| Crystal | Space group | Theory | Computed band gap Eg [eV] | observed |
|---|---|---|---|---|
| Mn2SeTe | Cm | PBE0 | 3.13 | Mn2SeTe (alloy, P63mc): band gap 2.7 eV (film, UV-visible optical transmission) |
| tetragonal LaVO4 | I41/amd | DD-r2SCANH | 5.59 | LaVO4 (P21/c): optical gap 3.4 eV (roughly, from a Tauc plot that assumes an indirect gap, at room temperature, by diffuse reflectance, on a polycrystal) |